DFT results

rhombohedral KN3 (R-3m, rhombohedral) by r2SCAN meta-GGA (remark: without LO-TO splitting) -> ω_max(Γ) 2144 1/cm [measured: KN3 (I4/mcm): highest zone-centre phonon = 2002 cm⁻¹ (infrared)]
cubic ordered Mg0.75Hg0.25S (P-43m, cubic), biaxial ε∥ = +3%, (110) plane by DFT (PBEsol) (remark: without LO-TO splitting) -> ω_max(Γ) 327 1/cm
CsO4I (F-43m) by HSE06 hybrid DFT (remark: without LO-TO splitting) -> ω_max(Γ) 867 1/cm
tetragonal ordered In0.75Ga0.25P (P-4m2, tetragonal) by r2SCAN meta-GGA (remark: without LO-TO splitting) -> ω_max(Γ) 349 1/cm
tetragonal B2PAs (P-4m2, tetragonal), 8 GPa by DFT (PBEsol) (remark: without LO-TO splitting) -> ω_max(Γ) 794 1/cm
orthorhombic HfMoGe (Pnma, orthorhombic), uniaxially strained by +1% along [010] by r2SCAN meta-GGA (remark: without LO-TO splitting) -> ω_max(Γ) 308 1/cm
PbZn3S2Se2 (Pm) by HSE06 hybrid DFT (remark: without LO-TO splitting) -> ω_max(Γ) 322 1/cm
hexagonal Ti4Al3 (P6/mmm, hexagonal), +4.5% shear, axes [1-100] and [0001] by EAM (force field) (remark: doubtful: it relaxed to a cell whose proportions differ from the given one's by over 8%; without LO-TO splitting) -> ω_max(Γ) 409 1/cm
Li2Tl2STe3 (C2), -1% biaxial strain in the (001) plane by MACE-MPA-0 (machine-learned potential) (remark: without LO-TO splitting) -> ω_max(Γ) 350 1/cm
Y3FeNi2 (P4/mmm) by r2SCAN meta-GGA (remark: without LO-TO splitting) -> ω_max(Γ) 203 1/cm
L21 MnCo2Sn, uniaxially strained by -1.5% along [110] by HSE06 hybrid DFT (remark: doubtful; without LO-TO splitting) -> ω_max(Γ) 236 1/cm
tetragonal Sr2CaAlN3 (P4/mmm, tetragonal) by BEEF-vdW (remark: without LO-TO splitting) -> ω_max(Γ) 937 1/cm